Calculated properties

Mg2In2O5 (P63/mmc), -1% biaxial strain in the (11-20) plane by DFT (r2SCAN) -> computed E_g 1.99 eV
GaO₃Sc (C2/m) by revPBE -> computed E_g 3.68 eV
rhombohedral F₃Ga by LDA (VWN) -> computed E_g 4.58 eV [lab value: band gap 9.8 eV]
CdCl₂ (Pnnm) by HSE06@PBE -> computed E_g 4.03 eV [lab value: CdCl2 (phase not stated): band gap 6.7 eV (35 K, approximate, onset of interband transition above exciton peak, reflectance)]
O₄SiSn (Pnc2) by DFT-PBEsol -> computed E_g 2.39 eV
spinel MgO₄Rh₂, under uniaxial strain of -2% in the [001] direction by DFT-PBEsol -> computed E_g 1.05 eV
WC-type NbN (P-6m2), -4.5% biaxial strain in the (0001) plane, other dimensions held by DFT (r2SCAN) -> computed E_g 0.00 eV [lab value: unstrained NbN (Fm-3m): band gap 0 eV (a metal, no gap)]
L12 Au₃Fe by DFT-PBE (remark: not the ground state) -> computed E_g 0.00 eV
MoNiAl2 (Fm-3m) by DFT (r2SCAN) -> computed E_g 0.00 eV
PbSc2HfO6 (P4/mmm) by HSEsol -> computed E_g 1.70 eV
Nb₂Ru₉Ta (P3̄m1), -2.4% (101̄0) biaxial strain by DFT-PBEsol -> computed E_g 0.00 eV
MgPb₂S₂Se (P3m1), using the Pb₂CdS₂Se cell parameters by PW91 -> computed E_g 0.64 eV
GeO₄Si (C2) by DFT-PBEsol -> computed E_g 4.09 eV
anatase O₂Ti, under uniaxial strain of +2% in the [001] direction by GW (G0W0@PBE) -> computed E_g 3.75 eV [lab value: unstrained O2Ti (anatase, I41/amd): band gap 3.2 eV (bulk value)]
Bi₂Cl₂OS (P4̄m2) by HSE03 -> computed E_g 1.89 eV
SiYb (Cmcm), +2% (100) biaxial strain by DFT-PBE (remark: 4f levels left out) -> computed E_g 0.00 eV